trigonal Ag2MnF6 (P-3, #147) by r²SCAN+U -> V/N 13.1 Å³ per atom
orthorhombic CsAgBr2 (Cmcm, #63) by r²SCAN+rVV10 -> V/N 33.0 Å³ per atom [measured: volume 33.86 Å³/atom (diffraction)]
BaSr2V2O8 (R-3m) by r²SCAN -> V/N 14.5 Å³ per atom
InSbS4 (P2/m) by r²SCAN+rVV10 -> V/N 23.0 Å³ per atom
Ca2MgFe(CO3)4 (P-1) by r²SCAN+U -> V/N 10.8 Å³ per atom
rhombohedral VSiF6 (R-3, #148) by r²SCAN+U -> V/N 11.5 Å³ per atom
hexagonal LiClO4·3H2O (P63mc, #186) by r²SCAN+rVV10 -> V/N 8.7 Å³ per atom [measured: volume 9.38 Å³/atom (diffraction)]
orthorhombic La2WN4 (Fddd, #70) by r²SCAN -> V/N 17.1 Å³ per atom
monoclinic FeAu3O6 (C2/m, #12) by r²SCAN+U -> V/N 12.9 Å³ per atom
ZrNbO4 (C2/m) by r²SCAN -> V/N 14.0 Å³ per atom
rhombohedral KPt2S3 (R-3m, #166) by r²SCAN -> V/N 23.2 Å³ per atom [measured: volume 22.63 Å³/atom (diffraction)]
Ca3P2 (C2/m) by r²SCAN+rVV10 -> V/N 26.9 Å³ per atom
rhombohedral Bi2TeSe2 (R3m, #160) by r²SCAN+rVV10 -> V/N 31.0 Å³ per atom [measured: Bi2TeSe2 (R-3m): volume 29.43 Å³/atom (diffraction)]
RbSc3F10 (Pmma) by r²SCAN -> V/N 14.2 Å³ per atom
hexagonal LaZn3P3 (P63/mmc, #194) by r²SCAN -> V/N 20.5 Å³ per atom
cubic KPdF3 (Pm-3m, #221) by r²SCAN -> V/N 15.5 Å³ per atom
monoclinic RbBiO2 (C2/c, #15) by r²SCAN -> V/N 21.4 Å³ per atom
orthorhombic La2PtO4 (Cmce, #64) by r²SCAN -> V/N 15.3 Å³ per atom
cubic Sc4Co7Ge6 (Im-3m, #229) by r²SCAN -> V/N 14.0 Å³ per atom
orthorhombic Zn2SnSiN4 (Pmn21, #31) by r²SCAN -> V/N 11.7 Å³ per atom
cubic Hg2Zn2OF6 (Fd-3m, #227) by r²SCAN -> V/N 12.9 Å³ per atom [measured: volume 12.54 Å³/atom (diffraction)]
Ca2CoSi2O7 (P-421m) by r²SCAN+U -> V/N 12.8 Å³ per atom [measured: volume 12.89 Å³/atom (297 K, diffraction)]
monoclinic Cu2HfTe3 (C2/m, #12) by r²SCAN -> V/N 25.1 Å³ per atom [measured: volume 24.42 Å³/atom (diffraction)]
monoclinic CuAlTe2 (Pm, #6) by r²SCAN+rVV10 -> V/N 26.4 Å³ per atom
tetragonal CeYAsO2 (I4mm, #107) by r²SCAN -> V/N 17.8 Å³ per atom
LiY(BH4)4 (P-42m) by r²SCAN+rVV10 -> V/N 9.4 Å³ per atom
PbZrO3 (Cm) by r²SCAN -> V/N 14.6 Å³ per atom [measured: PbZrO3 (Pbam): volume 14.25 Å³/atom (300 K, diffraction)]
Ca3RuO6 (P21/c) by r²SCAN -> V/N 12.6 Å³ per atom
orthorhombic VAu2 (Immm, #71) by r²SCAN -> V/N 16.7 Å³ per atom [measured: VAu2 (Cmcm): volume 15.93 Å³/atom (diffraction)]
isokite (CaMg(PO4)F) by r²SCAN -> V/N 11.4 Å³ per atom
rhombohedral Tl2O (R-3m, #166) by r²SCAN+rVV10 -> V/N 22.6 Å³ per atom [measured: volume 22.51 Å³/atom (diffraction)]
C15 CePt2 by r²SCAN -> V/N 19.5 Å³ per atom